Computed values

* cubic Na2S: PET-MAD-S 1.6+D3(BJ) (machine-learned potential) cell volume per atom 22.3 Å^3/atom; vs observed: volume = 23.39 Å³/atom (diffraction)
* Ti2SSe2Te (P3m1), at the lattice parameters of Hf2SSe2Te: rVV10 wavenumber of the lowest-lying optical phonon at the Brillouin zone centre (negative if imaginary) -44.76 cm-1
* Ba2Ag2SeTeF2 (P4mm), (100)-plane biaxial strain: +1.5%: PBEsol (remark: without LO-TO splitting) top zone-centre optical mode 246 cm-1
* ordered Mg0.2Zn0.8 (I4/m): HSE06 calculated band-gap energy 0.00 eV
* Al3AsSb2 (I-4m2): optB86b-vdW single-crystal elastic constant C13 42.34 GPa, single-crystal elastic constant C33 84.32 GPa, single-crystal elastic constant C44 39.58 GPa, polycrystalline Poisson's ratio ν (Hill average) 0.267, empirical Vickers hardness estimate 4.711 GPa, longitudinal wave velocity of the polycrystalline aggregate 4.945 km/s
* ZrPtZnIn (F-43m): LDA DOS within ~0.2 eV of E_F 0.422 states/eV per atom, avg. Fermi velocity v_F 5.575 10⁵ m/s
* SrMgCu2Zn2 (P-3m1): HSE06 calculated band-gap energy 0.00 eV
* CaFe2Si2 (I4/mmm): SCAN+rVV10 net magnetic moment μ 0.78 Bohr magnetons per atom